Calculations on Mo₃W₄ (space group #166) with HSE06 (remark: doubtful: it includes the strain energy of another functional's geometry) yield an E_form of 0.00 eV per atom.
When NiSiV (Pnma) is measured, a = 5.956 Å (powder, Guinier X-ray diffraction, on the paper's own axes). Calculations on NiSiV (space group #62) (uniaxially strained by -1.2% along [001]) with r2SCAN yield a length of lattice vector a of 5.976 angstrom, a b-axis lattice constant of 3.518 angstrom, a c lattice constant of 6.805 angstrom, a density ρ of 6.394 g/cm^3, an average nearest-neighbor distance ⟨dNN⟩ of 2.322 angstrom and a smallest first-neighbour distance of silicon of 2.237 angstrom.
Calculations on Al₃CuPtRu (space group #25) with SCAN+rVV10 yield a mean density of states in a window of roughly ±0.2 eV centred on EF of 0.538 states/eV per atom, a spin polarization P close to the Fermi level of -29.76 % and a highest spin magnetic moment among all atomic sites of 1.490 μB.
Calculations on Pb2RuTaO6 (space group P4/mmm) (at 15 GPa) with HSE06 yield a theoretical band-gap energy of 0.00 eV.
With PBEsol, we obtain for AsBa₃Br₂Cl (space group #123) a K0 of 29 GPa.
Calculations on In₂Ir₂NiSiTi₃ (space group #38) with SevenNet-l3i5 (machine-learned potential) (remark: without LO-TO splitting) yield a highest Γ-point phonon frequency of 352 cm⁻¹.
Calculations on C10H8N2 (space group P21/c) (at 1.5 GPa) with r2SCAN+D3(BJ) yield an effective mass of electrons of 3.53 m₀.
With r2SCAN, we obtain for Al₄IrRh₃ (space group #123) (under biaxial strain of +2% in the (110) plane, other dimensions fixed) a theoretical band-gap energy of 0.00 eV.
Calculations on AgCo₄Ru₅ (space group #123) (uniaxially strained by +1% along [100]) with r2SCAN (remark: doubtful) yield a ΔE vs. the undeformed cell of 0.910 meV per atom and a longitudinal stress in uniaxial tension (+) or compression (−) of 1.922 GPa.
Experimentally, O3Sc2 (Ia-3) has a volume of 11.89 Å³/atom (296 K, diffraction). Calculations on O₃Sc₂ (space group #167) with r2SCAN yield a V/N of 11.7 Å3/atom.
With PBEsol, we obtain for Al₅AsP₂Sb₂ (space group #44) (P = 1.5 GPa) a hole eff. mass (directional harmonic avg.) of 0.247 m₀.
With PBEsol, we obtain for AsLa₂Ni (space group #62) an E_form of -0.91 eV per atom.
Calculations on C₂Pd₂Pt (space group #5) with mBEEF yield a mean density of states in a window of roughly ±0.2 eV centred on EF of 0.431 states/eV per atom.
With r2SCAN, we obtain for Cd5SSeTe3 (space group R3m) (R3m order with 29% unlike pairs) a V/N of 31.9 Å3/atom.
With MS1, we obtain for Ag₃Co₃W₂ (space group #38) (P = 5 GPa) a V/N of 13.7 Å3/atom.
With GFN1-xTB (tight binding), we obtain for B₂NP (space group #6) a V/N of 12.3 Å3/atom.